LaYAl2O6 (space group R32, No. 155), -1% biaxial strain in the (10-10) plane | PBEsol | average volume per atom: 10.3 Å3/atom
wurtzite ZnS, -2.4% biaxial strain in the (11-20) plane | revPBE | average volume per atom: 20.1 Å3/atom; vs observed: unstrained ZnS (P63mc): volume = 19.81 Å³/atom (diffraction)
ZrMoN2 (space group P-6m2, No. 187), +1% biaxial strain in the (10-10) plane | r2SCAN | average volume per atom: 11.1 Å3/atom
LuBiAl2O6 (space group R3, No. 146), +1.2% biaxial strain in the (0001) plane | SevenNet-0 (machine-learned potential) | average volume per atom: 11.0 Å3/atom
Li4Mn3AlO8 (space group C2, No. 5) | PBE+U | average volume per atom: 9.2 Å3/atom
LiCuF2 (space group P4/mmm, No. 123) | PBEsol | average volume per atom: 10.3 Å3/atom
ordered Ge0.875Sn0.125 (space group Cm, No. 8) | PBE+D3 | average volume per atom: 25.4 Å3/atom
Zn4ZrSb2As2 (space group P4/mmm, No. 123) | PBEsol | average volume per atom: 21.8 Å3/atom
TiSi4C5 (space group R3m, No. 160) | PET-MAD-S 1.6+D3(BJ) (machine-learned potential) | average volume per atom: 10.8 Å3/atom
Ca2TiNbSe6 (space group P-3m1, No. 164) | PBEsol | average volume per atom: 23.3 Å3/atom
ordered Co2Ge0.5Sn0.5 (space group P-6m2, No. 187), at 7.5 GPa | PET-MAD-S 1.6 (machine-learned potential) | average volume per atom: 11.8 Å3/atom
TiWAl2 (space group Pmmm, No. 47) | PBEsol | average volume per atom: 15.3 Å3/atom
ordered Cd0.2Zn0.8S (space group I-4m2, No. 119), +1% biaxial strain in the (110) plane | PET-MAD-S 1.6 (machine-learned potential) | average volume per atom: 20.8 Å3/atom
RbN2 (space group I4/mmm, No. 139) | PET-OMat-S (machine-learned potential) | average volume per atom: 23.0 Å3/atom
GaSb | PBEsol+D3 | average volume per atom: 28.6 Å3/atom
Zn5S3SeTe (space group C222, No. 21) | Stillinger-Weber (force field) | average volume per atom: 22.1 Å3/atom
Bi4O4TeSe (space group Cmmm, No. 65) | PBEsol | average volume per atom: 19.1 Å3/atom
CoNiSi2 (space group Pmc21, No. 26) | GFN1-xTB (tight binding) | average volume per atom: 13.0 Å3/atom
MoVSSe3 (space group P3m1, No. 156), -2% biaxial strain in the (0001) plane | PBE+D3(BJ) | average volume per atom: 18.2 Å3/atom
AlRh (space group C2/m, No. 12) | PBE | average volume per atom: 14.1 Å3/atom
InGa7P5As3 (space group Cm, No. 8) | MACE-MPA-0 (machine-learned potential) | average volume per atom: 22.6 Å3/atom
GeBiSbS4 (space group I-4m2) | optB88-vdW | average volume per atom: 24.8 Å3/atom
BaPdNiAs2 (space group I-4m2, No. 119) | RPBE | average volume per atom: 22.5 Å3/atom
ordered SnSe1.5Te0.5 (space group P3m1, No. 156) | PBE+D3(BJ) | average volume per atom: 26.5 Å3/atom